Computed values

[r²SCAN] Mg (magnesium) (space group R3̄m) (remark: metallic, and in good metals electrons carry most of the heat): bulk/shear modulus ratio = 1.83, longitudinal acoustic velocity = 6.18 km/s, vt = 3.48 km/s, vm = 3.87 km/s, T_Debye = 407 K, minimum phonon thermal conductivity = 0.91 W/m·K [measured: Mg (P63/mmc): longitudinal speed of sound = 5.8 km/s, transverse speed of sound = 3170 m/s, mean speed of sound = 3.409 km/s (Debye average of CRC Handbook measured speeds), Debye temperature = 400 K (compiled low-temperature limit)]
[r²SCAN] NaTl-type LiZn (space group Fd-3m): unscreened Drude plasma frequency ħω_p = 8.07 eV, lowest plasmon energy ħω_pl = 3.10 eV, width Δ(ħω) of the transparency band above the plasmon = 0.00 eV, plasmonic FOM (−Re ε/Im ε) at 633 nm = 5.5, solar absorptance of an opaque sample = 14 %, daylight transmission at 10 nm thickness = 57 %